Q: What does PBEsol give for CrFe3 (Pm-3n) (remark: doubtful)?
A: The mean density of states in a window of roughly ±0.2 eV centred on EF is 0.832 states/eV per atom, the spin polarisation near the Fermi level is -34.02 %, the modulus of rigidity (Hill average) is 117.3 GPa, the Hill-averaged Young's modulus is 295.1 GPa, the single-crystal elastic constant C11 is 447.4 GPa and the single-crystal elastic constant C12 is 80.61 GPa.

Q: What does LDA give for CIN (P4/nmm) (remark: without LO-TO splitting)?
A: The highest Γ-point phonon frequency is 2192 1/cm.
Measurements on CIN (R3m) find a highest zone-centre phonon of 2172 cm⁻¹ (78 K, Raman).

Task: estimate the HSE06+D3 result for C7H5NO5 (P-1) (-1.6% biaxial strain in the (100) plane).
Answer: theoretical electronic band gap 3.62 eV

Q: What does r2SCAN give for Ba2Y2O5 (P21/c)?
A: The imaginary part of the refractive index at 589 nm is 0.000.

Q: What does MACE-MPA-0 (machine-learned potential) give for Fe3GaAl2 (P4/mmm)?
A: The modulus of rigidity (Hill average) is 72.30 GPa, the Hill-averaged Young's modulus is 182.5 GPa, the single-crystal elastic constant C11 is 165.2 GPa, the single-crystal elastic constant C12 is 112.2 GPa, the single-crystal elastic constant C13 is 104.9 GPa and the single-crystal elastic constant C33 is 176.7 GPa.

Q: What does PBEsol give for CrOs3 (Pmmn)?
A: The ρ is 19.43 g/cm3, the avg. NN distance rNN is 2.617 Å, the lattice parameter a is 4.247 Å, the lattice constant b is 5.376 Å, the c-axis length is 4.661 Å and the Os-site bond length averaged over the 12 nearest neighbours is 2.661 Å.

Task: estimate the PET-OMAD-S (machine-learned potential) result for B2Al3N4P (I-4m2).
Answer: single-crystal elastic constant C44 163.0 GPa, isotropic Poisson ratio (VRH) 0.233, HV (empirical estimate) 19.54 GPa, polycrystalline longitudinal sound velocity 10.76 km/s, transverse elastic wave velocity in the polycrystal 6.350 km/s and Debye temperature (elastic) 978.6 K

Task: estimate the HISS+SOC result for MoPtAl (Cmmm) (remark: doubtful: it relaxed to a cell whose proportions differ from the given one's by over 8%).
Answer: volume per atom 14.9 Å³/atom

Task: estimate the MACE-MPA-0 (machine-learned potential) result for Mn4Rh4Ir3RuSi4 (P-43m).
Answer: E_form -0.52 eV atom⁻¹

Task: estimate the PBEsol result for SRO (SrRuO3) (Pnma).
Answer: magnetic moment per atom 0.38 Bohr magnetons per atom
Experiment gives it a saturation moment per atom of 0.28 μB (orthorhombic distorted perovskite (GdFeO3 type), high-field magnetization).

Task: estimate the HSE06 result for Cd2HgZn2Te5 (R3m) (R3m site ordering, fraction of unlike pairs = 30%).
Answer: theoretical electronic band gap 1.13 eV

Task: estimate the PBEsol result for CrCu5P (P4/mmm) (remark: not the ground state).
Answer: magnetic moment per atom 0.59 Bohr magnetons per atom

Q: What does r2SCAN+D3(BJ) give for GeI3F (Pnma) (at 4.5 GPa)?
A: The direction-averaged hole mass mh (harmonic mean) is 0.764 m₀.

Q: What does PBEsol give for BaSrCo4O8 (P-3) (uniaxial strain ε = -3% along [0001])?
A: The average strain perpendicular to the loading direction is 0.980 %.

Task: estimate the PET-OMAD-S (machine-learned potential) result for WTa2Mo2C5 (R3m).
Answer: modulus of rigidity (Hill average) 137.6 GPa, Hill-averaged Young's modulus 361.7 GPa, single-crystal elastic constant C11 494.1 GPa, single-crystal elastic constant C12 220.2 GPa, single-crystal elastic constant C13 261.0 GPa and single-crystal elastic constant C33 450.1 GPa

Q: What does PBEsol+D3(BJ) give for bismuth (Bi) (Pnma) (relaxed from P21/m) (remark: doubtful: it includes the strain energy of another functional's geometry)?
A: The energy per atom referenced to the Pnma structure is -0.06 meV atom⁻¹.

Q: What does LDA give for Pb3CdSSe3 (Cm) (remark: doubtful: it includes the strain energy of another functional's geometry)?
A: The E_form is -0.50 eV atom⁻¹.

Task: estimate the SevenNet-l3i5 (machine-learned potential) result for Ti3Cu4 (I4/mmm) (uniaxial strain ε = -0.8% along [001]).
Answer: volume per atom 14.0 Å³/atom
As measured, unstrained Ti3Cu4 (I4/mmm) has a volume of 13.86 Å³/atom (diffraction).

Task: estimate the HSE06 result for RbMgCrI6 (P312).
Answer: ρ 3.944 g/cm3, avg. NN distance rNN 2.877 Å, lattice parameter a 7.339 Å, c-axis length 8.334 Å and I-site bond length averaged over the 2 nearest neighbours 2.828 Å

Task: estimate the r2SCAN result for Ge7Si (Cm).
Answer: theoretical electronic band gap 0.53 eV

Q: What does PBEsol give for post-perovskite magnesium metagermanate (Cmcm) (at 4 GPa)?
A: The theoretical electronic band gap is 2.96 eV.
As measured, MgGeO3 (Pbca) at ambient pressure has an optical gap of 5.68 eV (polycrystal, 295 K, diffuse reflectance).

Task: estimate the r2SCAN result for nitrogen (N) (Immm).
Answer: theoretical lowest direct bandgap 8.130 eV
In the lab, N2 (Pa-3) shows an optical gap of 8.5 eV (film, 6 K, VUV absorption).

Task: estimate the LAK result for Ga2B2P3Sb (R3m) (biaxially strained by +4.5% in the (0001) plane).
Answer: electron effective mass 0.21 m₀

Q: What does LDA give for YSc2Ga3N6 (Cm) (remark: doubtful: it includes the strain energy of another functional's geometry)?
A: The E_form is -1.41 eV atom⁻¹.